Computed values

formula & symmetry & case & theory & result & expt. \\
\hline
tetrataenite (NiFe) & - & - & vdW-DF2 & frequency of the lowest Γ-point optical mode (negative values denote imaginary frequencies) 174.4 cm⁻¹ & - \\
ScTiMn4 & F-43m & - & PET-OMat-S (machine-learned potential) & frequency of the lowest Γ-point optical mode (negative values denote imaginary frequencies) 166.1 cm⁻¹ & - \\
CaAgGeSi2 & I4mm & - & PET-OMat-S (machine-learned potential) & frequency of the lowest Γ-point optical mode (negative values denote imaginary frequencies) 51.44 cm⁻¹ & - \\
fcc Pd & - & +1.5% biaxial strain in (111), no Poisson relaxation & TPSS & calculated bandgap energy 0.0 eV & unstrained Pd (Fm-3m): band gap 0 eV (a metal, no gap) \\
In2Sb2S3Se3 & R3m & +2% biaxial strain in the (0001) plane & HSE06+D3(BJ) & volume per atom 24 Å^3/atom & - \\
Cs2AlF5 & P4/mmm & - & SCAN & volume per atom 21 Å^3/atom & Cs2AlF5 (Pmn21): volume 19.29 Å³/atom (295 K, diffraction) \\
RbMgTeI & P3m1 & - & DFT (PBEsol) & frequency of the lowest Γ-point optical mode (negative values denote imaginary frequencies) 38.42 cm⁻¹; mean clamped-ion dielectric constant 4.182; lattice thermal conductivity (κxx + κyy + κzz)/3 at 300 K 0.775 W/m·K; basal-plane (⊥ c) lattice thermal conductivity at T = 300 K 0.800 W/m·K; κL,c(300 K) 0.727 W/m·K; lattice thermal conductivity (κxx + κyy + κzz)/3 at 300 K with one isotope per element 0.780 W/m·K & - \\
AgLaTe2 & R-3m & - & SCAN+rVV10 & effective mass of electrons 0.59 m_e & - \\